DFT results

## BaSrHfZrO6 [Pmmm], +1% uniaxial strain along [001]
r2SCAN results
cell volume per atom: 14.5 Å3/atom

## WZ InP
GFN1-xTB (tight binding) results
cell volume per atom: 26.7 Å3/atom
experiment: InP (F-43m): volume = 25.27 Å³/atom (diffraction)

## In2AlPAs2 [Imm2]
PET-OMat-S (machine-learned potential) results
cell volume per atom: 26.3 Å3/atom

## antifluorite Li2S [Fm-3m], +2.4% isotropic strain within the (110) plane
revPBE+D3(BJ) results
cell volume per atom: 14.4 Å3/atom
experiment: unstrained Li2S (Fm-3m): volume = 15.62 Å³/atom (diffraction)

## Ta3AlC2 MAX phase
PBE results
cell volume per atom: 13.3 Å3/atom
experiment: volume = 13.32 Å³/atom (293 K, diffraction)

## 4H diamond (C), uniaxial strain ε = +1.6% along [0001]
PET-OMat-S (machine-learned potential) results
cell volume per atom: 5.8 Å3/atom
experiment: unstrained C (Fd-3m): volume = 5.67 Å³/atom (323 K, diffraction)

## cubic perovskite BaGeO3
LDA results
cell volume per atom: 11.6 Å3/atom

## ordered Si0.625Ge0.375 [P-43m]
Tersoff (force field) results
cell volume per atom: 21.0 Å3/atom

## HfSi [Cmmm]
PBE results
cell volume per atom: 17.7 Å3/atom
experiment: HfSi (Pnma): volume = 16.97 Å³/atom (diffraction)

## Si7C4Ge3 [Imm2]
MACE-MPA-0 (machine-learned potential) results
cell volume per atom: 14.2 Å3/atom

## Ta5MoN6 [P-6m2]
vdW-DF-C09 results
cell volume per atom: 10.6 Å3/atom

## BAlSb2 [P-4m2], uniaxial strain ε = +2.4% along [110]
MACE-MPA-0 (machine-learned potential) results
cell volume per atom: 23.9 Å3/atom

## SrPbSn2O6 [I-42m]
SevenNet-l3i5 (machine-learned potential) results
cell volume per atom: 13.9 Å3/atom

## hexagonal K3Bi [P6_3/mmc]
r2SCAN results
cell volume per atom: 43.2 Å3/atom
experiment: volume = 45.17 Å³/atom (diffraction)

## CdZnIn4O8 [F-43m]
RPBE results
cell volume per atom: 14.5 Å3/atom

## GeSi5C5Sn [R3], +1% biaxial strain in the (0001) plane
PBE results
cell volume per atom: 13.1 Å3/atom

## W2Mo2S7Se [Cm], +1.2% isotropic strain within the (100) plane
PBE+D3(BJ) results
cell volume per atom: 18.0 Å3/atom

## NaCu7O4 [C2/m]
PBE results
cell volume per atom: 14.2 Å3/atom

## Pt4Au3Ag2Sn3 [P-3m1], at 9 GPa
PBEsol results
cell volume per atom: 16.5 Å3/atom

## orthorhombic CrB, -0.8% isotropic strain within the (001) plane
PBEsol results
cell volume per atom: 8.0 Å3/atom
experiment: unstrained CrB (Cmcm): volume = 8.55 Å³/atom (diffraction)

## CuRu3 [R-3m]
PBEsol results
cell volume per atom: 13.1 Å3/atom

## PtPdNi2Ge4 [Pm], +2.25% isotropic strain within the (001) plane
PBEsol results
cell volume per atom: 14.9 Å3/atom

## L12 Fe3Pd [Pm-3m], in the ferromagnetic phase
PBEsol results
cell volume per atom: 12.5 Å3/atom
experiment: Fe3Pd (Pm-3m): volume = 13.91 Å³/atom (diffraction)

## CdHgSeTe [P3m1]
Stillinger-Weber (force field) results
cell volume per atom: 30.9 Å3/atom

## Fe3Ge [Pm-3m]
MS2 results
cell volume per atom: 11.8 Å3/atom
experiment: Fe3Ge (P63/mmc): volume = 12.21 Å³/atom (diffraction)

## MgCuO2 [P-6m2]
PET-OMat-S (machine-learned potential) results
cell volume per atom: 11.2 Å3/atom

## PtGe2Te3 [Immm]
r2SCAN results
cell volume per atom: 24.1 Å3/atom

## Pb3C2Ge [P3m1]
PET-MAD-S 1.6 (machine-learned potential) results
cell volume per atom: 23.0 Å3/atom

## TiS2 [P6_3/mmc]
LDA results
cell volume per atom: 17.7 Å3/atom
experiment: TiS2 (C2/m): volume = 39.12 Å³/atom (diffraction)

## NiFe [Pm-3m], at 7.5 GPa
PBE results
cell volume per atom: 11.2 Å3/atom
experiment: NiFe (P4/mmm) at ambient pressure: volume = 11.49 Å³/atom (diffraction)

## MgPb [Pmma], uniaxial strain ε = +1% along [010]
PBEsol results
cell volume per atom: 25.3 Å3/atom

## ordered In0.5Ga0.5N [P3m1], +1% isotropic strain within the (10-10) plane
PBEsol results
cell volume per atom: 13.7 Å3/atom